Calculated properties

According to the study of doping limits (r²SCAN, against HSE06's band edges), TiCu<sub>6</sub>Si<sub>2</sub>S<sub>9</sub> (space group Imm2) has a Fermi-level limit for hole doping, measured upward from the top of the valence band of -0.26 eV and an n-type doping limit below the conduction band minimum of 0.14 eV. According to r2SCAN, Zn<sub>4</sub>Be<sub>7</sub>Cu (space group P-3m1) has a bulk modulus B<sub>0</sub> of 122 GPa. At the an estimate of Ce³⁺'s light (r²SCAN+U ΔSCF and a learned potential's force constants, scaled to measurement) level, olivine-type Ca<sub>2</sub>SiSe<sub>4</sub> shows an estimated E<sub>em</sub> (Ce³⁺, 5d→4f) of 2.22 eV. According to r2SCAN, a (11-1)-oriented Al<sub>7</sub>CuAg<sub>7</sub>BTe<sub>16</sub> surface (space group P2) has an E<sub>surf</sub> of 0.3 J/m^2. At the r²SCAN+rVV10 level, PtZnSe<sub>2</sub> (space group P4<sub>2</sub>/mmc) shows a volume per atom of 22 Å3/atom. According to r²SCAN+rVV10, YBaB<sub>12</sub> (space group P4/mmm) has a G of 118 GPa and a Young's modulus E of 287 GPa. At the r2SCAN level, NbGaBa<sub>2</sub>O<sub>6</sub> (space group P6<sub>3</sub>/mmc) shows a crystallographic density D<sub>x</sub> of 6.56 g/cm³, a ΔE vs. competing phases of 20 meV/atom and a crystal binding energy relative to isolated atoms of 5.96 eV atom⁻¹. According to OFR2, Ni3AuN (space group Pm-3m) has a volume per atom of 11 Å3/atom. At the r2SCAN level, a (101)-oriented Os<sub>2</sub>LaB<sub>2</sub> surface (space group Fddd) shows an E<sub>surf</sub> of 2.0 J/m^2. At the r2SCAN level, CoSc<sub>3</sub>C<sub>4</sub> (space group Immm) shows a bulk modulus B<sub>0</sub> of 183 GPa. According to r2SCAN, the (111) surface of NiS (space group P42/m) (no spin) has an E<sub>surf</sub> of 0.9 J/m^2. According to r2SCAN, BaSbF<sub>7</sub> (space group P-1) has a heat of formation of -3.1 eV atom⁻¹.